Simulation summary

Compound, Symmetry, Case, Method, Remark, Result, lab value
MnK₂I₅, No. 107, "(100) face, 12.5 Å thin film", vdW-DF, -, largest spin moment on one atom 4.067 μB, -
Al₂Ga₅InAs₈, No. 160, "neutral vacancy on the arsenic sublattice (site 5 of 8), 48-atom simulation cell", r²SCAN+D3(BJ)-ATM, -, largest spin moment on one atom 0.148 μB, -
FeB₂O₄, No. 15, -, r²SCAN+rVV10, not the ground state, largest spin moment on one atom 3.616 μB, -
Al₃Ag₃Co, No. 160, "(112̄0) face, 7.1 Å thin film", DFT (PBEsol), -, largest spin moment on one atom 1.445 μB, -
CoYF₅, No. 15, -, DFT-LDA, -, largest spin moment on one atom 2.613 μB, -
Cu3Nb2O8, P-1, -, r2SCAN meta-GGA, not the ground state, largest spin moment on one atom 0.681 μB, "ordered moment = 0.69 μB (triclinic, polar helicoidal magnetic phase, powder, for Cu, 1.6 K)"
TiSn₂O₄, No. 135, "molybdenum substituting for tin, 1 in every 8 substituted", r2SCAN meta-GGA, doubtful, largest spin moment on one atom 1.571 μB, -
rhombohedral neodymium oxyfluoride, -, "(112̄0) face, 3.9 Å thin film", SOGGA, -, largest spin moment on one atom 2.840 μB, -
α-nickel molybdate, -, -, WC, -, largest spin moment on one atom 1.552 μB, "ordered moment = 1.45 μB (for Ni, 1.5 K, neutron powder diffraction)"
Ba3Ti2MnO9, P-3m1, -, DFT (PBEsol), -, largest spin moment on one atom 2.595 μB; magnetocrystalline anisotropy (positive for an easy axis) -0.001 meV/atom; magnetocrystalline anisotropy per volume (positive for an easy axis) -0.010 MJ/m³; orbital moment of the most magnetic element -0.020 μB, -
AgCu2BiF8, I422, -, DFT-LDA, -, largest spin moment on one atom 0.000 μB, -
BiCrF6, R-3, -, r2SCAN meta-GGA, -, largest spin moment on one atom 2.551 μB, -